Calculated properties

Ag4Bi2O5 in Pmm2 was studied in DFT-r2SCAN, where its volume equals 15.2 Å³ per atom. Measurements on Ag4Bi2O5 (Pnna) find a volume of 16.22 Å³/atom (diffraction). Within DFT-r2SCAN, Y$_2$VO$_5$ in Pnma, #62 is found to have a volume of 13.2 Å³ per atom. Li7CN2 in P4/mmm was studied in DFT-r2SCAN, where its volume equals 16.8 Å³ per atom. HfCl in P4/nmm was studied in r2SCAN+D4, where its volume equals 21.0 Å³ per atom.